Simulation summary

r²SCAN run on Hf2N2Te (P42/mmc) finished: E_f = -1.6 eV per atom
r²SCAN+rVV10 run on TlVSiO₅ (P3₁21) finished: E_f = -2.4 eV per atom
r²SCAN run on PdHf31O64 (Cmm2) finished: E_f = -3.6 eV per atom
r²SCAN+rVV10 run on MgIn10Se10S6 (R3m) finished: E_f = -0.7 eV per atom
r²SCAN+rVV10 run on Rb₂KVSe₃S (Pnma) finished: E_f = -1.3 eV per atom
r²SCAN run on Ni₄GaAl₃ (P4/mmm) finished: E_f = -0.6 eV per atom
r²SCAN run on Hf₂SnB₃ (P3̄m1) finished: E_f = -0.8 eV per atom
r²SCAN run on Ba₂Ag₂Te₃ (C2/m) finished: E_f = -1.2 eV per atom
HSE run on rutile GeO₂ (P4₂/mnm) finished: E_f = -1.7 eV per atom; vs measured: formation enthalpy = -580.1 kJ/mol (298.15 K)
GGA-PBEsol run on Ba₄IrPb₁₂ (Im3̄m) finished: E_f = -0.3 eV per atom
r²SCAN run on Ti3W2NiCu3 (I4mm) finished: E_f = -0.2 eV per atom
r²SCAN run on KPt₂Hg₄ (P4/mmm) finished: E_f = 0.0 eV per atom
r²SCAN run on BaMg2Bi2 (P-3m1) finished: E_f = -0.8 eV per atom
r²SCAN run on PbAl2Si2O8 (P-3) finished: E_f = -2.9 eV per atom
HSE run on Na₄MgWN₄ (I222) finished: E_f = -0.4 eV per atom
r²SCAN run on NiCo₃Te₈ (P2/m) finished: E_f = -0.1 eV per atom
r²SCAN run on NbB₃O₇ (Cmm2) finished: E_f = -2.5 eV per atom
r²SCAN run on Lu₂MgHfO₆ (R3̄) finished: E_f = -3.6 eV per atom
r²SCAN run on Sc₄ZrTi₂N₈ (Immm) finished: E_f = -1.9 eV per atom
r²SCAN run on Ru₂AlGe (Fm3̄m) finished: E_f = -0.5 eV per atom
r²SCAN run on GdNbO₄ (I4₁/amd) finished: E_f = -3.3 eV per atom
r²SCAN run on Ni9Al4Si12 (F-43m) finished: E_f = -0.4 eV per atom
r²SCAN+rVV10 run on BiAsTe₃ (P2₁/m) finished: E_f = -0.1 eV per atom
r²SCAN run on Nb₇In₂C₆ (R3̄m) finished: E_f = -0.6 eV per atom